DFT results

Fe2P-type dipalladium silicide, -0.75% uniaxial deformation along [11-20] / GGA-PBEsol / volume 13.9 Å³ per atom [lab value: unstrained Pd2Si (P-62m): volume 13.94 Å³/atom (diffraction)]
WMo2CrC4 (space group Cm, monoclinic) / GGA-PBEsol / density of states within about 0.4 eV of the Fermi level 0.254 states/eV per atom / energy relative to the Pmm2 order with 44% unlike pairs 2.915 meV/atom
Pb3SSe2 (space group P-3m1, trigonal), (0001) in-plane biaxial strain of +0.75% / GGA-PBEsol / energy relative to the unstrained cell 0.657 meV/atom / mean in-plane stress, positive in tension 0.567 GPa
Ta5VPt2 (space group P-4m2, tetragonal), FM / HSE06 / net magnetic moment 0.14 μB per atom
YSc2In2N5 (space group C2/c, monoclinic) / HSE06 (remark: doubtful: it includes the strain energy of another functional's geometry) / energy relative to the Imm2 order -1.704 meV/atom
VZr5C6 (space group C2/m, monoclinic) / r²SCAN / density of states within about 0.4 eV of the Fermi level 0.261 states/eV per atom
RbTaBr3 (space group P6_3/mmc, hexagonal), at the lattice parameters of RbVBr3 / r²SCAN (remark: doubtful: a missing or small moment may come from starting with too little spin, or none) / density of states within about 0.2 eV of the Fermi level 1.492 states/eV per atom
Co2Pt2PdMn2Ni (space group C2/m, monoclinic) / PET-OMat-S (machine-learned potential) / formation energy -0.15 eV per atom
ScBi2AlGaN5 (space group Cm, monoclinic), at the lattice parameters of ScIn2AlGaN5 / BLYP / density of states within about 0.2 eV of the Fermi level 0.082 states/eV per atom
B4PAsSb2 (space group Amm2, orthorhombic), at p = 1 GPa / HSE06 / calculated band gap 1.28 eV
Ni6Mn5Fe (space group C2/m, monoclinic) / HSE06 (remark: doubtful: it relaxed to a cell whose proportions differ from the given one's by over 8%) / formation energy -0.22 eV per atom
BePb3Te3S (space group R3m, rhombohedral) / TPSS (remark: doubtful: it includes the strain energy of another functional's geometry) / formation energy -0.27 eV per atom
YScIn2N4 (space group R3m) / r²SCAN / hole mass (harmonic mean over directions) 0.440 m_e
HfTiV2Ge2 (space group Cmcm) / PET-OMAD-S (machine-learned potential) / transverse speed of sound in a polycrystal 2.688 km/s / elastic Debye temperature 360.1 K
Cd3Hg2Zn3S8 (space group P3m1), -0.5% uniaxial strain along [0001] / GGA-PBEsol / hole mass (harmonic mean over directions) 0.270 m_e / energy relative to the unstrained cell 0.166 meV/atom / uniaxial stress, positive in tension -0.433 GPa
nickel digermanide (space group I4/mmm, tetragonal) / r²SCAN / density of states within about 0.2 eV of the Fermi level 0.565 states/eV per atom / mean Fermi velocity 5.692 10⁵ m/s / energy relative to the C2/m structure 303.6 meV/atom
Ni9ZnBi2 (space group P4/mmm), on the lattice of Ni9ZnSb2 / GGA-PBEsol / bulk modulus 225 GPa
Mn5ZnGa4 (space group P4/mmm, tetragonal) / SevenNet-0 (machine-learned potential) / elastic constant C44 61.80 GPa / Poisson's ratio (Hill average) 0.328 / longitudinal speed of sound in a polycrystal 4.467 km/s / transverse speed of sound in a polycrystal 2.259 km/s / elastic Debye temperature 317.3 K
BaAu2HfTe4 (space group I222) / B1WC / calculated smallest direct gap 2.101 eV
Sr2MgPd4Sb3 (space group P-4m2), +3.6% biaxial strain in the (100) plane / r²SCAN / density of states within about 0.2 eV of the Fermi level 0.432 states/eV per atom / mean in-plane stress, positive in tension 4.560 GPa
GeSb2Se2Te2 (space group R-3m, rhombohedral) / r²SCAN / volume 26.8 Å³ per atom
Li2MoO4 (space group Fd-3m) / LC-ωPBE / calculated smallest direct gap 11.23 eV
Y4PtTe3 (space group Cmmm, orthorhombic) / LDA / volume 26.8 Å³ per atom
Pd2Co3Pt2Ni (space group I-4m2, tetragonal), (100) in-plane biaxial strain of +0.75% / GGA-PBEsol / spin polarisation near the Fermi level -65.38 % / largest spin moment on one atom 1.919 μB / energy relative to the unstrained cell 1.312 meV/atom / mean in-plane stress, positive in tension 2.142 GPa
LaNi2SiN (space group Cmcm, orthorhombic) / GGA-PBEsol / formation energy -0.86 eV per atom
Fe2Pt2Ni3 (space group Cmmm, orthorhombic) / PBEsol+DMFT / largest lasting moment of a d shell in the paramagnet 2.382 μB / largest instantaneous moment of a d shell 2.685 μB
BaLi2Si (space group P63/mmc) / LDA (VWN) / density of states within about 0.2 eV of the Fermi level 0.290 states/eV per atom
TiMo2TaSi4 (space group Pmm2, orthorhombic), (100) in-plane biaxial strain of +2.4% / SevenNet-0 (machine-learned potential) / energy relative to the unstrained cell 11.33 meV/atom / mean in-plane stress, positive in tension 4.584 GPa
Y3PdIn5 (space group P-62m, hexagonal) / GGA-PBEsol / density of states within about 0.2 eV of the Fermi level 0.310 states/eV per atom / shear modulus (Hill average) 48.42 GPa / Young's modulus (Hill average) 120.6 GPa / elastic constant C11 134.6 GPa / elastic constant C12 48.56 GPa / elastic constant C13 55.77 GPa
Mg5OSe4 (space group Immm, orthorhombic) / HSE12 / mean electron effective mass 0.21 electron masses
MgSn4Se5 (space group I4/m, tetragonal) / GGA-PBEsol / volume 25.5 Å³ per atom
Ru6Pt6CuNi3 (space group Fmm2, orthorhombic) / SevenNet-l3i5 (machine-learned potential) / volume 13.9 Å³ per atom